{"compound": "Al3B5N8", "space_group": "P3m1", "method": "PBE+D3(BJ)", "lattice parameter a [Å]": 2.625, "c [Å]": 26.68, "density [g/cm3]": 2.576, "mean nearest-neighbour distance [Å]": 1.632}
{"compound": "V3TiO8", "space_group": "Immm", "method": "r²SCAN", "calculated VBM–CBM gap [eV]": 0.00}
{"compound": "Pb3Ti2SnO9", "space_group": "P4mm", "system": "+1.5% biaxial strain in the (001) plane", "method": "r²SCAN", "remark": "doubtful: it includes the strain energy of another functional's geometry", "strain energy per atom [meV atom⁻¹]": 1.955}
{"compound": "MgGeO3", "space_group": "C2/m", "method": "rigid-ion Morse (force field)", "incompressibility [GPa]": 124, "measured": "MgGeO3 (ilmenite, R-3): bulk modulus = 195 GPa"}
{"compound": "ordered Mg0.25Zn0.75S", "space_group": "Pmm2", "method": "MACE-MPA-0 (machine-learned potential)", "volume per atom [A^3/atom]": 20.9}
{"compound": "RhTe", "space_group": "F-43m", "method": "PET-OMAD-S (machine-learned potential)", "volume per atom [A^3/atom]": 25.2, "measured": "RhTe (P63/mmc): volume = 19.51 Å³/atom (diffraction)"}
{"compound": "rock-salt ScP", "system": "at 16 GPa", "method": "MACE-MPA-0 (machine-learned potential)", "remark": "without LO-TO splitting", "maximum zone-center phonon frequency (no LO-TO splitting) [1/cm]": 393}
{"compound": "VHfCa2O6", "space_group": "P4/mmm", "method": "PET-OMat-S (machine-learned potential)", "volume per atom [A^3/atom]": 12.7}